crystal & symmetry & system & functional & volume [Å³/atom] & expt. \\
\hline
MgZn$_{5}$O$_{6}$ & P3m1, no. 156 & uniaxial strain ∥ [1$\bar{1}$00]: +3% & PET-OMat-S+D3(BJ) (machine-learned potential) & 12.2 & - \\
Hf3Zr3SiC2N3 & Cm & +1.6% biaxial strain in the (001) plane & PBEsol & 13.3 & - \\
CsCr4O8 & I4/m & - & PBE+U & 11.9 & - \\
B1 ZnO & - & +4.5% equibiaxial strain in (001) & PBE & 10.6 & unstrained ZnO (P63mc): volume = 11.90 Å³/atom (298 K, diffraction) \\